Simulation summary

[HSEsol] Hf4Se3S5, sheet (remark: doubtful: it includes the strain energy of another functional's geometry): alloy formation energy referenced to the corresponding HfSe₂ and HfS₂ sheets = 1.542 meV atom⁻¹
[PET-OMat-S (machine-learned potential)] ZrNbN2 (P-6m2), neutral Zr-on-Nb antisite, 36-atom cell, from the pure elements: formation energy = -1.38 eV
[HSE06@PBE] BiSbSeTe₂ (R3m, rhombohedral) (remark: doubtful: the step to a band edge, which was taken from another method's bands, may not hold here): calculated band gap = 0.00 eV
[DFT (PBE)] ZnGa₂O₄ spinel, neutral missing zinc atom, 28-atom supercell: average outward relaxation of the first-neighbor shell around the defect = 0.118 angstrom, maximum change in position of a host atom = 0.125 angstrom
[r²SCAN+SOC] RhPt (P4/mmm, tetragonal): density of states within about 0.2 eV of the Fermi energy = 1.611 states/eV per atom
[DFT (PBE)] NbW₃ (Fm3̄m, cubic): ρ = 16.23 g/cm³, average nearest-neighbor distance ⟨dNN⟩ = 2.777 angstrom, cell length a = 6.412 angstrom, mean separation ⟨d⟩ between niobium and its 8 closest neighbors = 2.777 angstrom, mean separation ⟨d⟩ between tungsten and its 8 closest neighbors = 2.777 angstrom
[PBE+D3] wurtzite CdS (P63mc) (remark: doubtful: it includes the strain energy of another functional's geometry): heat of formation = -0.71 eV/atom; vs experimental value: formation enthalpy -144 kJ/mol (298 K)
[HSE06@PBE] Zr₂Sn₂S₇Se (Cm, monoclinic), neutral missing zirconium atom (next to 5 S and 1 Se), 24-atom supercell: calculated maximum bandgap in the neighbourhood of the Fermi energy = 1.454 eV, calculated ε(lowest unoccupied) − ε(highest occupied) = 1.454 eV
[DFT (PBEsol)] MgCdTe2 (R3m), (11-20) surface, 6.9 Å film: calculated band gap = 1.88 eV
[DFT (PBE)] GaSb-I: average volume per atom = 30.0 Å³ per atom
[DFT (PBE)] Pb₂SSe (P4mm, tetragonal): heat of formation = -0.55 eV/atom
[DFT (r2SCAN)] ScIn₂Al₃Mg₃O₁₂ (Cm, monoclinic): electron effective mass = 0.38 m₀
[DFT (PBE)] AuSb2 (Pa-3), Ge substituting for Sb, 1 in 16: cell length a = 6.744 angstrom, average distance from the impurity site to the 4 nearest atoms = 2.717 angstrom, atomic volume change ΔΩ/Ω0 = -1.438 %
[hybrid DFT (HSE06)] diamond cubic Si (111) surface (Fd3̄m, cubic), H-passivated thin film, t = 12.6 Å: calculated band gap = 1.65 eV; vs experimental value: bulk Si (diamond structure, Fd-3m): band gap 1.1 eV (0 K)
[DFT (PBEsol)] MoZn7 (Fm-3m), Al substituting for Zn (next to 12 Zn), 1 in 28: substitution energy = 0.06 eV
[DFT (PBE)] Co (111) surface (Fd3̄m, cubic), 13.2 Å thick film: surface formation energy = 2.38 J/m²; vs experimental value: Co (phase not stated): mean surface energy 2.282 J/m² (high temperature, printed temperature unit doubtful)
[LDA+U] Ba₂SrCaTi₄O₁₂ (I4/mmm, tetragonal) (remark: doubtful): direction-averaged hole mass mh (harmonic mean) = 1.108 m₀
[DFT (r2SCAN)] L12 ScIr₃ (111) surface, 9.0 Å thick film: calculated band gap = 0.00 eV
[DFT (r2SCAN)] WMoO₆ (Pm, monoclinic), freestanding sheet, thickness of 2 layers (remark: doubtful): ionization potential (IP) = 9.11 eV
[hybrid DFT (HSE06)] PbHfS₃ (010) surface (Pnma, orthorhombic), 3.8 Å thick film: calculated band gap = 3.27 eV
[Stillinger-Weber (force field)] CdZnSSe (P3m1, trigonal): average volume per atom = 23.6 Å³ per atom
[DFT (PBE)] Be₁₂Ti (C2/m, monoclinic), neutral missing beryllium atom (10-fold site), 26-atom supercell: density of states within about 0.4 eV of the Fermi energy = 0.224 states/eV per atom
[DFT (PBE)] In3Ga2AlP6 (P3m1), neutral Ga interstitial, 36-atom cell (remark: doubtful): calculated maximum bandgap in the neighbourhood of the Fermi energy = 0.578 eV
[RPBE] Al3BAs4 (R3m), neutral As vacancy (site 4 of 4), 32-atom cell: calculated ε(lowest unoccupied) − ε(highest occupied) = 0.000 eV
[DFT (r2SCAN)] TiSeTe (P6̄m2, hexagonal): density of states within about 0.4 eV of the Fermi energy = 0.548 states/eV per atom
[PET-OMat-S (machine-learned potential)] NiCuAl (112̄0) surface (P3m1, trigonal), 4.0 Å thick film: surface formation energy = 1.59 J/m²
[PBE+D3(BJ)] HfSnSe2Te2 (Pm), sheet, 2 layers: density of states within about 0.2 eV of the Fermi energy = 0.245 states/eV per atom
[PBE+D3(BJ)] zinc-blende ZnS, gallium on the zinc site, 1 in every 16 substituted: total spin moment ms of the cell = 0.926 Bohr magnetons, highest spin magnetic moment among all atomic sites = 0.401 Bohr magnetons
[DFT (PBE)] galena (PbS), (001) surface plane, 14.9 Å thick film (remark: doubtful: it includes the strain energy of another functional's geometry): surface formation energy = 0.20 J/m²
[MEAM (force field)] MoPt₂ (Immm, orthorhombic): average volume per atom = 14.9 Å³ per atom; vs experimental value: volume 15.06 Å³/atom (diffraction)
[r²SCAN+D3(BJ)] AlSe (C2/m, monoclinic), freestanding sheet, layer count 1: average nearest-neighbor distance ⟨dNN⟩ = 2.448 angstrom, thickness d from the bottommost to the topmost atom = 3.193 angstrom, cell length a = 3.749 angstrom, lattice constant b = 9.925 angstrom
[DFT (PBEsol)] TaNbC₂ (P3, trigonal), neutral missing tantalum atom (site 2 of 3), 36-atom supercell: density of states within about 0.4 eV of the Fermi energy = 0.337 states/eV per atom